Calculated properties

Q: What does HSE06@PBE give for potassium lutetium sulfide (R-3m, no. 166) (under biaxial strain of -1.5% in the (10-10) plane)?
A: The calculated VBM–CBM gap is 3.3 eV.
As measured, KLuS2 (R-3m) has an optical gap of 4.03 eV (at room temperature, by photoluminescence excitation, on Eu-doped single-crystalline platelets).

Q: What does rev-vdW-DF2 give for a nanosheet of SnPtS2Se2 (uniaxially strained in-plane by +2%, normal to a shortest lattice vector, remaining dimensions unchanged) (remark: doubtful)?
A: The ionization potential (IP) is 5.6 eV.